SnGeO2 [P4/nmm] by rev-vdW-DF2 => lattice constant a 3.730 Å, lattice constant c 9.223 Å, density 5.782 g/cm³, mean distance to the nearest neighbour 2.165 Å, shortest distance from O to its first shell of neighbours 2.111 Å, longest distance from O to its first shell of neighbours 2.218 Å
monoclinic HfGe2SiO8 [C2] by PBE => lowest optical phonon at the zone centre (negative if imaginary) 38.43 cm⁻¹
trigonal Mn5Sr2Ba3O14 [P-3m1] by PBE+U => net moment 0.71 μB per atom
Mn2FeTe3 [R32], -2.25% biaxial strain in the (0001) plane, other dimensions held by PBE (remark: doubtful) => energy relative to the unstrained cell 8.271 meV/atom
cubic Co3O4, under 4.5 GPa pressure by PBEsol+U => largest spin moment on one atom 2.955 μB [experiment: Co3O4 (spinel, Fd-3m): ordered moment 3.26 μB (for Co, 4.2 K, Co2+ on tetrahedral A sites)]
monoclinic HfSi3C2Ge2 [Cm] by PBE => density of states within about 0.2 eV of the Fermi level 0.126 states/eV per atom
orthorhombic FeCoB [Ima2] by PBEsol => net moment 0.97 μB per atom
tetragonal GeSe2 [P4_2/mnm] by LAK => density of states within about 0.2 eV of the Fermi level 0.289 states/eV per atom
rhombohedral AlAuSSe [R3m] by PBE => energy of formation -0.34 eV per atom
YOCl, two-dimensional crystal, in the BiOCl lattice by PBEsol => electron affinity 2.48 eV
Mo3WSSe7, two-dimensional crystal, biaxially strained in plane by +2% by WC (remark: doubtful) => ionization potential 5.50 eV
NiCl2, sheet, on the lattice of ZnCl2 by PBEsol (remark: without LO-TO splitting) => top optical phonon 257 cm⁻¹
orthorhombic Ta2O5 [Pmmn], biaxially strained by +0.5% in the (100) plane by PET-OMat-S (machine-learned potential) => volume 14.2 Å³ per atom [experiment: unstrained Ta2O5 (Pmmm): volume 12.73 Å³/atom (diffraction)]
δ-WN [P-6m2], in the WC lattice by PBEsol => lowest optical phonon at the zone centre (negative if imaginary) 456.7 cm⁻¹
monoclinic BaNCSCl [P2_1/m], +3% [010] uniaxial strain by PBE => longest distance from Ba to its first shell of neighbours 3.688 Å, mean transverse strain -1.205 %
SrPd2Sb2 [I4/mmm], on the lattice of SrPd2Ge2 by MS2 => calculated band gap 0.00 eV [experiment: unstrained SrPd2Sb2 (ThCr2Si2 type, I4/mmm): band gap 0 eV (a metal, no gap)]
monoclinic In2Ag2Au3Si3 [Pm] by WC (remark: doubtful: it includes the strain energy of another functional's geometry) => energy of formation 0.09 eV per atom
trigonal ordered CdS0.5Se0.5 [P3m1], biaxially strained by +3% in the (11-20) plane by PBEsol => lowest optical phonon at the zone centre (negative if imaginary) 40.83 cm⁻¹
trigonal Te, under 3 GPa pressure by PBE+D3(BJ) => volume 29.9 Å³ per atom [experiment: Te (P3121) at ambient pressure: volume 34.00 Å³/atom (diffraction)]
rhombohedral GaCu2Sr [R-3m] by PBE+D3(BJ) => density of states within about 0.2 eV of the Fermi level 0.482 states/eV per atom, mean Fermi velocity 6.285 10⁵ m/s
trigonal Zn2Mg2S3Se [P3m1] by PBEsol => energy of formation -1.06 eV per atom
HfWN2 [P-6m2], -2.4% uniaxial strain along [0001] by revPBE => density of states within about 0.2 eV of the Fermi level 0.365 states/eV per atom
monoclinic ordered Ge0.5Si4.5C [Cm], biaxially strained by +3% in the (010) plane by AM05 => density of states within about 0.4 eV of the Fermi level 0.138 states/eV per atom
trigonal LuAlO3 [P3m1] by SevenNet-0 (machine-learned potential) => energy of formation -3.15 eV per atom